Calculated properties

formula & space group & case & method & result & experimental value \\
\hline
monoclinic SrBeF$_{4}$ (strontium tetrafluoroberyllate) & P2$_{1}$/c, monoclinic & Cu substituting for Be (CuBe), 1/8 substitution & hybrid DFT (HSE06) & a 5.496 Å; lattice constant b 8.276 Å; cell parameter along the c axis 8.542 Å; average of the 4 shortest interatomic distances from the doping site 1.914 Å; change in average atomic volume 2.608 % & - \\
orthorhombic ordered Si$_{0.5}$Ge$_{0.5}$ & Pmmn, orthorhombic & Bi substituting for Si (BiSi), 1/16 substitution & DFT (r2SCAN) & a 3.967 Å; lattice constant b 6.503 Å; cell parameter along the c axis 6.811 Å; average of the 4 shortest interatomic distances from the doping site 2.684 Å; change in average atomic volume 2.791 % & - \\
tetragonal PtV$_{2}$Si$_{2}$ & P4/mbm, tetragonal & - & DFT-PBEsol & a 6.182 Å; cell parameter along the c axis 3.461 Å & - \\
orthorhombic Al$_{2}$Sr$_{3}$Si$_{2}$ & Immm, orthorhombic & - & DFT (r2SCAN) & a 4.205 Å; lattice constant b 4.855 Å; cell parameter along the c axis 19.18 Å & a = 4.07, b = 4.825, c = 18.991 Å (diffraction, on the paper's own axes) \\
orthorhombic AuPtBaAs$_{2}$ & Cmme, orthorhombic & Sr substituting for Ba (SrBa), 1/6 substitution & DFT (r2SCAN) & a 6.513 Å; lattice constant b 6.516 Å; cell parameter along the c axis 10.27 Å; average of the 18 shortest interatomic distances from the doping site 3.489 Å; change in average atomic volume -0.696 % & - \\
monoclinic ZrBaAs$_{2}$O$_{8}$ & C2/m, monoclinic & - & DFT (r2SCAN) & a 8.631 Å; lattice constant b 5.590 Å; cell parameter along the c axis 7.992 Å & - \\
trigonal GaCoY & P31m, trigonal & - & DFT (r2SCAN) & a 6.940 Å; cell parameter along the c axis 3.741 Å & - \\
trigonal In$_{3}$Ni$_{2}$ & P$\bar{3}$m1, trigonal & Ru substituting for In (RuIn) (11-fold site), 1/18 substitution & DFT (r2SCAN) & a 4.364 Å; cell parameter along the c axis 5.262 Å; average of the 11 shortest interatomic distances from the doping site 2.788 Å; change in average atomic volume -1.348 % & - \\
tetragonal ZnSc$_{2}$ & I4/mmm, tetragonal & - & DFT (r2SCAN) & a 3.290 Å; cell parameter along the c axis 11.56 Å; D$_{calc}$ 4.119 g cm⁻³; average nearest-neighbour interatomic distance 2.869 Å; shortest interatomic distance 2.869 Å & - \\
cubic Ir$_{3}$Fe & Pm$\bar{3}$m, cubic & Mo substituting for Fe (MoFe), with 11.1% molybdenum & DFT-PBEsol & a 3.784 Å; average of the 12 shortest interatomic distances from the doping site 2.687 Å & - \\
Hf5TiN5 & C2/m & - & DFT (r2SCAN) & a 9.977 Å; lattice constant b 4.524 Å; cell parameter along the c axis 6.309 Å & - \\
trigonal Zn$_{2}$HgBe$_{3}$Te$_{6}$ & P3m1, trigonal & Cl substituting for Te (ClTe) (next to 3 Be and 1 Zn), 1/18 substitution & DFT (r2SCAN) & a 4.217 Å; cell parameter along the c axis 20.95 Å; average of the 4 shortest interatomic distances from the doping site 2.936 Å; change in average atomic volume 1.506 % & - \\
monoclinic AgRbCsSb & P2$_{1}$/m, monoclinic & - & DFT (r2SCAN) & a 6.760 Å; lattice constant b 6.645 Å; cell parameter along the c axis 7.467 Å & - \\
cubic Al$_{2}$V$_{3}$C & P4$_{1}$32, cubic & N substituting for C (N$_\text{C}$), 1/4 substitution & DFT (r2SCAN) & a 6.626 Å; average of the 6 shortest interatomic distances from the doping site 2.045 Å; change in average atomic volume -0.598 % & - \\
tetragonal AgRbBr$_{3}$ & I4/m, tetragonal & - & DFT-PBEsol & a 7.490 Å; cell parameter along the c axis 10.68 Å & - \\
orthorhombic Ga$_{3}$In$_{5}$PAs$_{7}$ & Pmm2, orthorhombic & Zn substituting for Ga (ZnGa) (next to 3 As and 1 P), 1/6 substitution & DFT (r2SCAN) & a 4.163 Å; lattice constant b 8.337 Å; cell parameter along the c axis 11.92 Å; average of the 4 shortest interatomic distances from the doping site 2.461 Å; change in average atomic volume -0.248 % & - \\
Pt2AuZn6 & C2/m & - & DFT (r2SCAN) & a 8.549 Å; lattice constant b 3.841 Å; cell parameter along the c axis 8.269 Å; D$_{calc}$ 12.53 g cm⁻³; average nearest-neighbour interatomic distance 2.668 Å; interaxial angle β in the conventional cell 107.1 degrees & - \\
trigonal Pt$_{4}$TiSe$_{5}$Te$_{5}$ & P3m1, trigonal & - & r2SCAN+D3(BJ) & a 3.858 Å; cell parameter along the c axis 27.38 Å & - \\
cubic perovskite SrFeO3 & Pm-3m & Ga substituting for Fe, 1 in 7 & DFT (r2SCAN) & a 3.830 Å; average of the 6 shortest interatomic distances from the doping site 1.968 Å; change in average atomic volume 0.222 % & - \\
hexagonal Pt$_{6}$LaGe$_{3}$Si & P$\bar{6}$m2, hexagonal & - & DFT (r2SCAN) & a 7.240 Å; cell parameter along the c axis 4.035 Å & - \\
L10 PtNi & P4/mmm, tetragonal & As substituting for Ni (AsNi), with 25% arsenic & DFT-PBEsol & a 2.720 Å; cell parameter along the c axis 3.622 Å; average of the 12 shortest interatomic distances from the doping site 2.668 Å; change in average atomic volume 4.331 % & - \\
orthorhombic VCuK$_{2}$S$_{4}$ & Fddd, orthorhombic & - & DFT (r2SCAN) & a 5.396 Å; lattice constant b 12.94 Å; cell parameter along the c axis 22.71 Å; D$_{calc}$ 2.688 g cm⁻³; average nearest-neighbour interatomic distance 2.460 Å; shortest interatomic distance 2.165 Å & - \\
tetragonal Rh$_{2}$LaP$_{2}$ & P4/nmm, tetragonal & - & DFT (r2SCAN) & a 4.199 Å; cell parameter along the c axis 9.614 Å; D$_{calc}$ 7.966 g cm⁻³; average nearest-neighbour interatomic distance 2.550 Å; shortest interatomic distance 2.349 Å & - \\
trigonal ZnCuAgY$_{3}$Mg$_{3}$ & P3, trigonal & - & DFT (r2SCAN) & a 7.543 Å; cell parameter along the c axis 4.112 Å & - \\
trigonal Al$_{5}$GaP$_{6}$ & P31m, trigonal & - & DFT (r2SCAN) & a 6.683 Å; cell parameter along the c axis 6.346 Å & - \\
Zn3Si3WO12 & R3 & Li substituting for Zn, 1 in 6 & hybrid DFT (HSE06) & a 10.99 Å; cell parameter along the c axis 7.411 Å; average of the 4 shortest interatomic distances from the doping site 2.047 Å; change in average atomic volume 0.908 % & - \\
chalcostibite copper antimony disulphide & Pnma, orthorhombic & In substituting for Cu (InCu), 1/8 substitution & DFT (r2SCAN) & a 6.176 Å; lattice constant b 3.796 Å; cell parameter along the c axis 14.55 Å; average of the 4 shortest interatomic distances from the doping site 2.478 Å; change in average atomic volume 1.881 % & - \\
rhombohedral Mg$_{3}$CaC$_{4}$O$_{12}$ & R32, rhombohedral & S substituting for O (SO) (site 2 of 3), 1/24 substitution & hybrid DFT (HSE06) & a 9.630 Å; cell parameter along the c axis 7.980 Å; average distance from the impurity site to its closest neighbour 1.686 Å; change in average atomic volume 4.333 % & - \\
monoclinic Al$_{3}$Ag$_{4}$ & Cm, monoclinic & - & DFT (r2SCAN) & a 12.15 Å; lattice constant b 2.951 Å; cell parameter along the c axis 6.926 Å; D$_{calc}$ 7.386 g cm⁻³; average nearest-neighbour interatomic distance 2.760 Å; interaxial angle β in the conventional cell 112.0 degrees & - \\
monoclinic Au$_{4}$GeBi$_{2}$ & P2$_{1}$/m, monoclinic & - & DFT-PBEsol & a 6.710 Å; lattice constant b 6.145 Å; cell parameter along the c axis 7.622 Å & - \\
ScCu6Si2 & P4/mmm & Hf substituting for Sc, 1 in 4 & DFT (r2SCAN) & a 3.786 Å; cell parameter along the c axis 8.224 Å; average of the 16 shortest interatomic distances from the doping site 2.998 Å; change in average atomic volume -0.563 % & - \\
NbW2Mo & - & (010) film, about 9 Å thick (on the ordered crystal's own axes) & DFT-PBEsol & a 3.168 Å; lattice constant b 9.012 Å; average nearest-neighbour interatomic distance 2.678 Å; thickness between the outermost atoms 6.728 Å & - \\